| formula | space group | case | theory | remark | result | expt. |
|---|---|---|---|---|---|---|
| 1T-palladium ditelluride | - | - | optB88-vdW | - | density of states within about 0.2 eV of the Fermi level 0.505 states/eV per atom; mean Fermi velocity 6.598 10⁵ m/s | - |
| cesium cadmium lead chloride (Cs2CdPbCl6) | Fm-3m, #225 | - | MS2 | - | calculated band gap 2.72 eV | - |
| Ba3Ti2SnO9 | Cmm2 | +1.2% uniaxial strain along [010] | RPBE | - | calculated band gap 2.03 eV | - |
| molybdenum disulfide (MoS2) | - | two-dimensional (2D) nanosheet | PBE | - | work function 5.08 eV | - |
| zirconium rhodium bismuth antimonide (Zr2Rh2BiSb) | R3m, #160 | - | PBE | - | calculated band gap 1.07 eV | - |
| Al3AsP2 | Imm2, #44 | [001] axis strained uniaxially by -2.25% | GFN1-xTB (tight binding) | - | volume 21.3 Å³ per atom | - |
| AsGa2P | Pmn2_1, #31 | ε_biax = +1% in the (001) plane | MACE-MPA-0 (machine-learned potential) | - | energy relative to the unstrained cell 1.539 meV/atom; mean in-plane stress, positive in tension 1.093 GPa | - |
| Fe2O8P2Sr | R-3, #148 | - | r2SCAN | - | largest spin moment on one atom 3.660 μB | - |
| hafnium zirconium titanium oxide (HfZr2TiO8) | P-4m2, #115 | - | PBE | - | calculated smallest direct gap 2.341 eV | - |
| potassium sodium scandium fluoride (K2NaScF6) | P4/mmm, #123 | - | PBE | doubtful | mean electron mass 4.38 electron masses | - |
| indium tungsten oxide (In6WO12) | R-3, #148 | ε_biax = +3% in the (0001) plane | PBEsol | - | mean electron mass 0.24 electron masses | - |
| ZrCr3N4 | Cmmm | at 9 GPa | PBEsol | - | net moment 0.94 μB per atom | - |
| YSnSbS4 | - | sheet | HSEsol | doubtful | electron affinity 4.74 eV | - |
| intermetallic CoCuSn2 | P-6m2, #187 | - | PBE | - | density 8.242 g/cm³; mean distance to the nearest neighbour 2.570 Å; lattice constant a 4.061 Å; lattice constant c 10.15 Å; mean distance from the Co site to its 8 nearest neighbours 2.598 Å | - |
| CsCl-type HfOs | - | - | WC | - | volume 16.9 Å³ per atom | volume = 16.99 Å³/atom (diffraction) |
| GeSn5N8 | F-43m | - | PET-OMAD-S (machine-learned potential) | - | energy of formation 0.06 eV per atom | - |